Computed values

| formula | symmetry | case | theory | remark | result | experiment |
|---|---|---|---|---|---|---|
| barium palladium sulfide Ba$_2$PdS | P4/mmm, No. 123 | - | r2SCAN | - | energy relative to the R-3m order -15.60 meV/atom | - |
| intermetallic CaAgSn$_2$ | P4/nmm, No. 129 | - | r2SCAN | - | formation energy -0.32 eV per atom | - |
| zinc manganese chromium oxide ZnMn$_2$CrO$_6$ | R3, No. 146 | +1.5% biaxial strain in the (0001) plane | HSE06 | - | magnetic moment 0.40 μB per atom | - |
| intermetallic V$_2$CrRh$_5$ | Cm, No. 8 | - | PBEsol | - | density of states within about 0.4 eV of the Fermi level 0.974 states/eV per atom; largest spin moment on one atom 0.364 μB; energy relative to the Amm2 order with 100% unlike pairs 20.87 meV/atom | - |
| C6H5BrN2 | P-1 | at 2 GPa | LDA | doubtful | electron effective mass 4.03 electron masses | - |
| hafnium tin selenide HfSnSe$_4$ | P-1, No. 2 | P-1 order with 67% unlike pairs | r2SCAN+D3(BJ) | - | volume 26.4 Å³ per atom | - |
| ordered BCl$_{0.5}$Br$_{2.5}$ | Pm, No. 6 | at 1 GPa | MGGAC | - | theoretical smallest direct gap 5.032 eV | - |
| bismuth thallium iron oxide BiTl$_2$FeO$_6$ | P1, No. 1 | spins parallel | r2SCAN | - | largest spin moment on one atom 3.885 μB | - |
| intermetallic Rh$_3$Ni$_3$Ru$_2$Al$_8$ | P4/mmm, No. 123 | +1% biaxial strain in the (001) plane | r2SCAN | - | density of states within about 0.4 eV of the Fermi level 0.332 states/eV per atom; energy relative to the unstrained cell 2.816 meV/atom; mean in-plane stress, positive in tension 3.369 GPa | - |
| titanium cadmium phosphide Ti$_6$Cd$_2$P | P-62m, No. 189 | - | r2SCAN | - | density 5.767 g/cm³; mean distance to the nearest neighbour 2.629 Å; lattice constant a 7.410 Å; lattice constant c 3.288 Å; mean distance from the Cd site to its 9 nearest neighbours 2.865 Å | - |
| Mn$_3$Si (trimanganese silicide) | Pm-3n, No. 223 | - | WC | - | theoretical band gap 0.00 eV | Mn3Si (Fm-3m): band gap 0 eV (a metal, no gap) |
| Hf3SnO8 | P-4m2 | - | PBEsol | doubtful | hole mass (harmonic mean over directions) 1.673 m_e | - |